DFT results

compound, space group, case, theory, remark, V/N [Å3/atom], lab value
Ga4TeSeS2, P3m1, +1.6% biaxial strain in the (0001) plane, PBE+D3(BJ), -, 25, -
WS2 (tungsten disulphide), P6_3/mmc, +3% biaxial strain in the (0001) plane, r2SCAN+D3(BJ)-ATM, -, 19, unstrained WS2 (P63/mmc): volume = 17.68 Å³/atom (diffraction)
Sb2Se2Te, R-3m, -, r2SCAN+rVV10, -, 29, Sb2Se2Te (R3m): volume = 28.79 Å³/atom (diffraction)
SrCaNb2O6, P4/mmm, -, SevenNet-0 (machine-learned potential), -, 13, -
Ge2NCl, Pmn2_1, -, rev-vdW-DF2, -, 18, -
cubic perovskite KZnF3, Pm-3m, -2.4% uniaxial strain along [001], DFT-PBE, -, 14, unstrained KZnF3 (Pm-3m): volume = 13.29 Å³/atom (diffraction)
InAlSb2, P-4m2, -, DFT-PBEsol, -, 32, -
MgFe2O4 (magnesium ferrite), I4_1/amd, -1.6% uniaxial strain along [100], rigid-ion Morse (force field), -, 10, unstrained MgFe2O4 (P4122): volume = 9.98 Å³/atom (diffraction)
gallium aluminum phosphide (GaAlP2), P3m1, +1.6% uniaxial strain along [0001], DFT-r2SCAN, -, 21, -
scandium indium aluminum oxide (Sc2InAlO6), R3, -, DFT-PBE, -, 11, -
indium gallium aluminum antimonide (InGaAlSb3), Imm2, -1% uniaxial strain along [001], DFT-PBEsol, -, 31, -
dolomite-type CaB2SnO6, -, -0.5% biaxial strain in the (10-10) plane, DFT-PBE, -, 11, unstrained CaB2SnO6 (R-3): volume = 10.96 Å³/atom (diffraction)
titania (anatase), -, -, GFN1-xTB (tight binding), -, 10, volume = 11.36 Å³/atom (diffraction)
rock salt magnesia, -, at 4.5 GPa, DFT-r2SCAN, -, 9, "MgO (Fm-3m) at ambient pressure: volume = 9.34 Å³/atom (296 K, diffraction)"
vanadium cobalt silicide (VCoSi), F-43m, -, DFT-PBEsol, -, 13, "VCoSi (Pnma): volume = 12.23 Å³/atom (293 K, diffraction)"
Au-Pd-Sn compound Au2PdSn, Fm-3m, -, SevenNet-0 (machine-learned potential), -, 19, -
CdO (cadmium(II) oxide), F-43m, -, rSCAN, -, 16, CdO (Fm-3m): volume = 12.94 Å³/atom (diffraction)
rhombohedral lanthanum aluminum oxide, -, +2% biaxial strain in the (0001) plane, PET-MAD-S 1.6 (machine-learned potential), -, 11, unstrained LaAlO3 (R-3c): volume = 11.05 Å³/atom (diffraction)
Pd2Si (dipalladium silicide), P6_3/mmc, at 6 GPa, DFT-PBEsol, -, 14, Pd2Si (P-62m) at ambient pressure: volume = 13.94 Å³/atom (diffraction)
LaLuO3 (lanthanum lutetium oxide), P3m1, -0.75% biaxial strain in the (0001) plane, MACE-MPA-0 (machine-learned potential), -, 15, -
nickel mercury silicide (Ni2HgSi), P4/mmm, at 16 GPa, PET-OMat-S (machine-learned potential), -, 12, -
D022-TiGa3, I4/mmm, -1% uniaxial strain along [110], PET-OMat-S (machine-learned potential), -, 16, unstrained TiGa3 (I4/mmm): volume = 15.75 Å³/atom (diffraction)
cobalt nickel silicide (CoNi4Si10), I4/m, -, GFN1-xTB (tight binding), doubtful: it relaxed to a cell whose proportions differ from the given one's by over 8%, 15, -
RbKAl2Cl8, Cmmm, -, DFT-PBEsol, -, 26, -